With r2SCAN, we obtain for BaB2SnO6 [R-3] (remark: doubtful) a mean lattice thermal conductivity at 300 K of 4.063 W/(m K), a lattice thermal conductivity across the c axis at 300 K of 4.931 W/(m K), a lattice thermal conductivity along the c axis at 300 K of 2.328 W/(m K) and a mean lattice thermal conductivity at 300 K with a single isotope of each element of 4.104 W/(m K). In experiments on it, the thermal conductivity is 5.3 W/(m K) (dolomite type, ceramic), the thermal conductivity is 5.4 W/(m K) (commercial low-temperature co-fired ceramic) and the thermal conductivity is 5.4 W/(m K) (low-temperature cofired ceramic).
Calculations on 2H-AlP (biaxial ε∥ = +1.6%, (0001) plane) with PET-OMat-S (machine-learned potential) yield a mean lattice thermal conductivity at 300 K of 73.94 W/(m K), a lattice thermal conductivity across the c axis at 300 K of 74.92 W/(m K), a lattice thermal conductivity along the c axis at 300 K of 71.97 W/(m K) and a mean lattice thermal conductivity at 300 K with a single isotope of each element of 73.94 W/(m K). Experimentally, unstrained AlP (sphalerite, F-43m) has a thermal conductivity of 92 W/(m K) (300 K). Experimentally, unstrained AlP (zincblende, F-43m) has a thermal conductivity of 0.9 W/(cm K), or 90 W/(m K) and a thermal conductivity of 90 W/(m K) (298 K).
Calculations on ZnO [F-43m] (+4.5% uniaxial strain along [001]) with r2SCAN yield a mean lattice thermal conductivity at 300 K of 52.96 W/(m K), a lattice thermal conductivity across the c axis at 300 K of 52.29 W/(m K), a lattice thermal conductivity along the c axis at 300 K of 54.31 W/(m K) and a mean lattice thermal conductivity at 300 K with a single isotope of each element of 59.19 W/(m K). Experimentally, unstrained ZnO (P63mc) has a thermal conductivity of 54 W/(m K) (single crystal, along c, 300 K). Experimentally, unstrained ZnO (wurtzite, P63mc) has a thermal conductivity of 0.54 W/(cm K) (approximate value) and a thermal conductivity of 60 W/(m K) (in the basal plane).
Calculations on orthorhombic SnCd2O4 with PET-OMat-S (machine-learned potential) yield a mean lattice thermal conductivity at 300 K of 4.643 W/(m K) and a mean lattice thermal conductivity at 300 K with a single isotope of each element of 4.683 W/(m K).
With PET-OMAD-S (machine-learned potential), we obtain for wurtzite GaAs [P63mc] a mean lattice thermal conductivity at 300 K of 27.11 W/(m K), a lattice thermal conductivity across the c axis at 300 K of 27.73 W/(m K), a lattice thermal conductivity along the c axis at 300 K of 25.86 W/(m K) and a mean lattice thermal conductivity at 300 K with a single isotope of each element of 27.52 W/(m K). In experiments on GaAs (F-43m), the thermal conductivity is 44 W/(m K), the thermal conductivity is 0.46 W/(cm K) (300 K) and the thermal conductivity is 46 W/(m K) (typical value).
With PET-MAD-S 1.6 (machine-learned potential), we obtain for wurtzite CdSe [P63mc] (remark: doubtful) a mean lattice thermal conductivity at 300 K of 7.287 W/(m K), a lattice thermal conductivity across the c axis at 300 K of 7.113 W/(m K), a lattice thermal conductivity along the c axis at 300 K of 7.634 W/(m K) and a mean lattice thermal conductivity at 300 K with a single isotope of each element of 7.457 W/(m K). When it is measured, the thermal conductivity is 7.2 W/(m K) (polycrystal, 295 K, less the electrons' part, laser flash), the thermal conductivity is 6.2 W/(m K) (hexagonal, point group 6mm, single crystal, in the basal plane, 293 K) and the thermal conductivity is 6.9 W/(m K) (hexagonal, single crystal, along c, undoped).
Calculations on K2NiF4-type SnBa2O4 with PET-MAD-S 1.6 (machine-learned potential) yield a mean lattice thermal conductivity at 300 K of 5.934 W/(m K) and a mean lattice thermal conductivity at 300 K with a single isotope of each element of 5.968 W/(m K).
With PET-OMat-S+D3(BJ) (machine-learned potential), we obtain for Ca3SSe2 [P-3m1] (at p = 2 GPa) a mean lattice thermal conductivity at 300 K of 10.94 W/(m K), a lattice thermal conductivity across the c axis at 300 K of 11.36 W/(m K), a lattice thermal conductivity along the c axis at 300 K of 10.10 W/(m K) and a mean lattice thermal conductivity at 300 K with a single isotope of each element of 11.60 W/(m K).